[PBEsol] tetragonal caesium superoxide, biaxially strained by +1.2% in the (001) plane (remark: without LO-TO splitting): highest zone-center phonon frequency = 1190 cm-1; vs experiment: unstrained CsO2 (I4/mmm): highest zone-centre phonon = 1136 cm⁻¹ (single crystal, Raman)